Computed values

At the r2SCAN meta-GGA level, MgZnO2 (C2/m) (+1% uniaxial strain along [010]) (remark: without LO-TO splitting) shows a highest Γ-point phonon frequency of 589 cm⁻¹.
At the PBE+D3(BJ) level, Re2S3Te (Imm2) shows a calculated band gap of 0.00 eV.
At the PET-OMat-S (machine-learned potential) level, rock-salt LaP (Fm-3m, cubic) (-2.4% (001) biaxial strain) shows a softest optical mode frequency at q = 0 (negative if unstable) of 100.4 cm⁻¹.
According to DFT-LDA, tetragonal Cs2NaInCl6 (P4/mmm, tetragonal) (at 8 gigapascals) has a calculated minimum direct band gap of 2.589 eV. Measurements on Cs2NaInCl6 (Fm-3m) at ambient pressure find an optical gap of 4.9 eV (powder, UV-vis absorption).